First-principles data

DFT (PBEsol) predicts that the C54 TiGe<sub>2</sub> (001) surface (slab thickness = 10.9 Å) has a near-Fermi-level density of states (DOS, window half-width ≈ 0.2 eV) of 0.733 states/eV per atom.
DFT (PBE) predicts that neutral Cu at an interstitial site (Cu<sub>i</sub>) in zinc blende HfC (supercell of 32 atoms, under hafnium-rich conditions) (remark: doubtful: it includes the strain energy of another functional's geometry) has a ΔE<sub>f</sub> of -0.45 eV.
DFT (PBEsol) predicts that a neutral Al-site vacancy (V<sub>Al</sub>) (next to 1 As and 3 P) in ordered AlAs<sub>0.5</sub>P<sub>0.5</sub> (P3m1, no. 156) (32-atom supercell, referenced to the pure elements) (remark: doubtful: it includes the strain energy of another functional's geometry) has a ΔE<sub>f</sub> of 4.51 eV.
MACE-MPA-0 (machine-learned potential) gives Li<sub>2</sub>TaNbO<sub>6</sub> (R-3, no. 148) (remark: without LO-TO splitting) a top zone-centre optical mode of 883 cm⁻¹.
vdW-DF gives a Nb-for-Zr substitution (Nb<sub>Zr</sub>) in ZrO<sub>2</sub> (P4<sub>2</sub>/nmc, no. 137) (substituted fraction x = 1/8) a net spin magnetisation per cell of 1 μ_B and a maximum local spin moment of 0.777 μ_B.
DFT (LDA) gives a neutral In-site vacancy (V<sub>In</sub>) (site 1 of 7) in In<sub>7</sub>AlAs<sub>6</sub>Sb<sub>2</sub> (Pm, no. 6) (32-atom supercell, referenced to the pure elements) (remark: doubtful: it includes the strain energy of another functional's geometry) a ΔE<sub>f</sub> of 3.39 eV.
PET-MAD-S 1.6 (machine-learned potential) gives Li<sub>3</sub>LaPSb (P3m1, no. 156) an atomic volume of 20.4 Å³ per atom.
PBE+D3(BJ) gives a nanosheet of Ta<sub>2</sub>Se<sub>5</sub> (Pmmn, no. 59) (1-layer) an ionization energy of 6.09 eV.
DFT (PBE) gives the NaBiS<sub>2</sub> (100) surface (Fdd2, no. 43) (slab thickness = 10.2 Å) an average nearest-neighbor distance of 2.686 Å, a distance between the top and bottom atomic planes of the slab of 8.011 Å and a minimum interatomic distance of 2.577 Å.
DFT (PBEsol) predicts that a neutral P-site vacancy (V<sub>P</sub>) in InAlPAs (P3m1, no. 156) (36-atom supercell, referenced to the pure elements) has a ΔE<sub>f</sub> of 3.15 eV.
DFT (PBEsol) predicts that In<sub>5</sub>GaAs<sub>2</sub>P<sub>4</sub> (P1, no. 1) has an atomic volume of 25.3 Å³ per atom.
LAK predicts that the zircon-type ZrSiO<sub>4</sub> (110) surface (slab thickness = 9.4 Å) has a calculated lowest direct band-gap energy E<sub>dir</sub> of 4.909 eV.
WC predicts that the (110) surface of IrSn4 (Ccce) (8.4 Å film) has a calculated band gap E<sub>g</sub> of 0.00 eV. In the lab, bulk IrSn4 (I41/acd) shows a band gap of 0 eV (a metal, no gap).
DFT (PBE) gives an In-for-Mo substitution (In<sub>Mo</sub>) in rutile MoO<sub>2</sub> (P4<sub>2</sub>/mnm, no. 136) (substituted fraction x = 1/8) a near-Fermi-level density of states (DOS, window half-width ≈ 0.4 eV) of 0.431 states/eV per atom, a spin polarization near E<sub>F</sub> of 49.52 %, a net spin magnetisation per cell of 12.66 μ_B and a maximum local spin moment of 1.814 μ_B.
DFT (r2SCAN) gives a Ta-for-Hf substitution (Ta<sub>Hf</sub>) (next to 2 C and 4 N) in Hf<sub>4</sub>CN<sub>3</sub> (Cmmm, no. 65) (substituted fraction x = 1/16) a cell length a of 6.420 Å, a cell parameter along the b axis of 9.074 Å, a c-axis lattice parameter of 3.204 Å, an avg. dopant–NN distance (6 neighbors) of 2.264 Å and a lattice volume change on a per-atom basis of -0.536 %.
DFT (PBE) predicts that the TiAu<sub>3</sub> (100) surface (I4/mmm, no. 139) (slab thickness = 6.4 Å) has a magnetic moment of 0.00 Bohr magnetons per atom.
DFT (r2SCAN) predicts that the BPS<sub>4</sub> (100) surface (I-4, no. 82) (slab thickness = 10.6 Å) has a surface energy γ of 0.65 J m⁻².
DFT (PBE) gives a Sn-for-Si substitution (Sn<sub>Si</sub>) in tetragonal WSi<sub>2</sub> (I4/mmm, no. 139) (substituted fraction x = 1/18) a near-Fermi-level density of states (DOS, window half-width ≈ 0.4 eV) of 0.139 states/eV per atom.
PBE+D3(BJ) predicts that a neutral H vacancy (site 3 of 3) in LiCH3S3 (Pna21) (64-atom cell) has a net spin magnetisation per cell of 1 μ_B and a maximum local spin moment of 0.215 μ_B.
DFT (PBE) gives the IrCoSi<sub>2</sub> (001) surface (P2<sub>1</sub>, no. 4) (slab thickness = 9.2 Å) an average nearest-neighbor distance of 2.358 Å, a distance between the top and bottom atomic planes of the slab of 7.560 Å and a minimum interatomic distance of 2.301 Å.
rSCAN predicts that a nanosheet of Mo<sub>4</sub>Se<sub>3</sub>STe<sub>4</sub> (remark: doubtful) has an ionization energy of 5.90 eV.
LDA (VWN) predicts that ordered W<sub>0.5</sub>Mo<sub>0.5</sub>S<sub>2</sub> (Pm, no. 6) has a calculated band gap E<sub>g</sub> of 0.75 eV. As measured, W0.5Mo0.5S2 (alloy, P63/mmc) has a band gap of 1.4 eV (photoluminescence at ambient conditions).
DFT (r2SCAN) predicts that hexagonal As1 Br4 Cl1 Mg4 (P-6) has a hole effective mass m<sub>h</sub>* harmonically averaged over directions of 2.138 m_0, a VRH shear modulus G of 11.10 GPa, a VRH Young's modulus of 29.89 GPa, a formation energy referenced to the P-62m phases of Mg<sub>4</sub>AsCl<sub>5</sub> and Mg<sub>4</sub>AsBr<sub>5</sub> of -2.639 meV atom⁻¹ and a Poisson's ratio (Voigt–Reuss–Hill average) of 0.347.
DFT (LDA) predicts that the GeSi<sub>2</sub> (11-20) surface (P-3m1, no. 164) (5.8 Å slab, dangling bonds saturated with H) has a conduction band minimum below the vacuum level of 3.42 eV.
DFT (r2SCAN) gives Sc<sub>2</sub>InN<sub>3</sub> (C2/m, no. 12) a calculated widest gap in the density of states around E<sub>F</sub> of 1.569 eV and a calculated E<sub>gap</sub> (HOMO-LUMO) of 1.569 eV.
DFT (LDA) predicts that the Co<sub>3</sub>Ni<sub>2</sub>Si<sub>10</sub> (100) surface (C2/m, no. 12) (slab thickness = 10.9 Å) has a work function of 5.07 eV.
hybrid DFT (HSE06) gives TiSnO<sub>4</sub> (P2<sub>1</sub>/c, no. 14) a calculated band gap E<sub>g</sub> of 3.46 eV.
DFT (PBE) predicts that the monoclinic AlNbO<sub>4</sub> (100) surface (slab thickness = 11.7 Å) has an ionization energy of 7.63 eV.
MACE-MPA-0 (machine-learned potential) gives the PdNiGe<sub>2</sub> (100) surface (Pmn2<sub>1</sub>, no. 31) (slab thickness = 7.0 Å) a surface energy γ of 1.15 J m⁻².
HSE03 gives the TiNbO<sub>4</sub> (100) surface (I-4m2, no. 119) (slab thickness = 3.9 Å) a calculated band gap E<sub>g</sub> of 0.00 eV.
DFT (PBE) predicts that Li<sub>2</sub>MnCoAs<sub>2</sub> (P-4m2, no. 115) (remark: doubtful) has an atomic volume of 15.1 Å³ per atom.
PBE+D3(BJ) gives BiInSb2Te6 (Cm) a calculated band gap E<sub>g</sub> of 0.00 eV.